First-principles data

| crystal | space group | case | theory | remark | result | measured |
|---|---|---|---|---|---|---|
| Bi2O6S | C2/c, #15 | - | HSE06 | - | heat of formation -1.3 eV atom⁻¹ | - |
| Fe4LaP2 | P4_2/mnm, #136 | (211)-oriented surface | r2SCAN | - | surface energy 1.3 J m⁻² | - |
| zinc silicon phosphide (ZnSiP2) | Pna2_1, #33 | - | r2SCAN | - | ρ_calc 3.41 g cm⁻³; energy above the convex hull of competing phases 8 meV/atom; cohesion energy 3.63 eV atom⁻¹ | ZnSiP2 (chalcopyrite, I-42d): density = 3.35 g/cm³ (pycnometric) |
| CuBaLiS2 | Fddd, #70 | (102)-oriented surface | r2SCAN | - | surface energy 0.5 J m⁻² | - |
| BaO3 | Aea2, #41 | - | r2SCAN | - | incompressibility 54 GPa | - |
| GeOsS | P21/c | - | HSE06 | - | computed Eg 1.2 eV | - |
| InPt2S3 | P-3m1, #164 | - | HSE06 | - | magnetic moment per atom 0.0 μB/atom | - |
| CaAlCrO4 | P-1 | - | HSE06 | - | computed minimum direct energy gap 5.29 eV | - |
| SnNiLi | Pnma, #62 | (112)-oriented surface, spin-restricted | r2SCAN | - | surface energy 1.0 J m⁻² | - |
| Sc4Cu7Be | P-3m1 | (10-11) surface | r2SCAN | - | surface energy 1.6 J m⁻² | - |
| K2CoTe3O12 | R-3m | - | r2SCAN+U | - | heat of formation -1.3 eV atom⁻¹ | - |
| Ru2MnPa | R-3m, #166 | - | r2SCAN | - | heat of formation -0.4 eV atom⁻¹ | - |
| Cd2Hf3N2 | R-3m, #166 | (0001)-oriented surface | r2SCAN | - | work function φ 4.2 eV | - |
| Sr2ZrSnSi2O10 | P-1 | (110) surface, against: GaN | HSE06, as a correction to r2SCAN | - | EA (HSE06) 1.77 eV | - |
| AcRbS2 | R-3m, #166 | - | r2SCAN+rVV10 | - | incompressibility 39 GPa | - |
| Nb4Ti2CsSb6 | C2/m, #12 | - | r2SCAN+rVV10 | - | magnetic moment per atom 0.0 μB/atom | - |
| LaPbRbF6 | Imm2, #44 | - | r2SCAN+U | - | heat of formation -3.5 eV atom⁻¹ | - |
| AgMg2LiAs2 | I-42d, #122 | - | r2SCAN+rVV10 | - | rigidity modulus 35 GPa; elastic modulus 88 GPa | - |
| AlInCl4 | Pnma, #62 | - | r2SCAN | - | ρ_calc 2.64 g cm⁻³; energy above the convex hull of competing phases -50 meV/atom; cohesion energy 3.43 eV atom⁻¹ | - |
| TaTi6Sc2N9 | P-31m, #162 | - | r2SCAN | - | rigidity modulus 191 GPa; elastic modulus 467 GPa | - |
| FeLa2O4 | I4/mmm, #139 | - | r2SCAN | - | incompressibility 135 GPa | - |
| Pt4CsSi4 | I4/m, #87 | - | RPBE | on (110) | zero-charge potential calculated with the RPBE functional -1.55 V; RPBE electric double-layer capacitance 11.6 μF/cm² | - |
| scheelite-type LuVO4 | I41/a | - | r2SCAN+U | - | incompressibility 166 GPa | LuVO4 (I41/amd): bulk modulus = 147 GPa (powder, high-pressure X-ray diffraction in methanol-ethanol) |
| Si2Se3S | I2_12_12_1, #24 | - | G₀W₀@r2SCAN | - | one-shot GW band gap 2.87 eV | - |
| Cu3Co8V5Ti3Si8 | Pmm2, #25 | - | r2SCAN | - | ρ_calc 6.27 g cm⁻³; energy above the convex hull of competing phases 93 meV/atom; cohesion energy 5.07 eV atom⁻¹ | - |
| Ru3Sc4BaSb | P4/nmm, #129 | - | r2SCAN | - | heat of formation -0.8 eV atom⁻¹ | - |
| In2AgKS4 | I-42m, #121 | - | PBEsol | - | computed Eg 0.8 eV | - |
| CdHSF | P6_3mc, #186 | - | r2SCAN+rVV10 | - | heat of formation -1.1 eV atom⁻¹ | - |
| Pd2GaSn3 | Pcca | - | r2SCAN | - | magnetic moment per atom 0.0 μB/atom | - |
| ZrYN2 | R-3m, #166 | - | PBEsol | - | computed Eg 0.0 eV | - |
| FeCoSi2 | P21 | (102) surface | r2SCAN | - | surface energy 2.2 J m⁻² | - |
| Ga2HgO4 | Pnma, #62 | - | HSE06 | - | computed Eg 3.0 eV | - |